formula & space group & theory & result & measured \\
\hline
ZrHfO$_4$ & P-4m2 & GGA-PBEsol & lowest optical phonon frequency at Γ (imaginary shown as negative) 92.30 cm^-1 & - \\
T-CuLa$_2$O$_4$ & I4/mmm & PET-MAD-S 1.6 (machine-learned potential) & V/N 13 Å3/atom & CuLa2O4 (Cmce): volume 13.58 Å³/atom (diffraction) \\